Computed values

When TiWS2Se2 (P-6m2, no. 187) (-1.2% biaxial strain in the (0001) plane) is calculated with r²SCAN+D3(BJ), the strain normal to the (0001) plane is 0.517 %.
When NiCo (Pmma, no. 51) (at 20 GPa) is calculated with r2SCAN, the net magnetic moment is 1.29 μB/atom. In experiments on NiCo (Fm-3m) at ambient pressure, the saturation moment per atom is 1.2 μB (extrapolated to 0 K and infinite field, magnetic induction).
When face-centered cubic Ag (-0.75% biaxial strain in the (111) plane) is calculated with r2SCAN, the calculated band gap is 0.00 eV. As measured, unstrained Ag (Fm-3m) has a band gap of 0 eV (a metal, no gap).
When Ga3Hf2 (Cmcm, no. 63) (+0.75% uniaxial strain along [010]) is calculated with PBEsol, the density of states within about 0.2 eV of the Fermi level is 0.339 states/eV per atom and the uniaxial stress, positive in tension is 1.353 GPa.
We ran rSCAN on IrRe3 (Pm-3m, no. 221) and found that its density of states within about 0.2 eV of the Fermi level is 0.702 states/eV per atom and its mean Fermi velocity is 5.787 10⁵ m/s.
When Cr2Ir (Cmcm) (+3% biaxial strain in the (001) plane) is calculated with r2SCAN, the calculated band gap is 0.00 eV.
We ran PBEsol on anatase TiO2 (-1% biaxial strain in the (001) plane) and found that its calculated smallest direct gap is 2.485 eV. When unstrained TiO2 (anatase, I41/amd) is measured, the smallest direct gap is 3.98 eV (experiment quoted from earlier work).
We ran MACE-MPA-0 (machine-learned potential) on BAl6N6Sb (R3m, no. 160) (remark: without LO-TO splitting) and found that its highest zone-center phonon frequency is 1055 cm-1.
We ran sX-LDA on ordered PbSn0.5Si0.5P2 (I-4, no. 82) and found that its calculated smallest direct gap is 0.541 eV.
We ran PET-OMat-S (machine-learned potential) on MgMnPbF6 (P312, no. 149) and found that its elastic constant C44 is 34.31 GPa, its Poisson's ratio (Hill average) is 0.321, its longitudinal speed of sound in a polycrystal is 4.511 km/s, its transverse speed of sound in a polycrystal is 2.316 km/s and its elastic Debye temperature is 310.8 K.
When monoclinic CBr4 (at 6 GPa) is calculated with HSE06+D3(BJ), the calculated smallest direct gap is 3.617 eV.
We ran PBEsol on In2Ir (Fm-3m, no. 225) and found that its density of states within about 0.2 eV of the Fermi level is 0.487 states/eV per atom, its mean Fermi velocity is 8.338 10⁵ m/s, its shear modulus (Hill average) is 35.05 GPa, its Young's modulus (Hill average) is 96.07 GPa, its elastic constant C11 is 168.4 GPa and its elastic constant C12 is 101.5 GPa.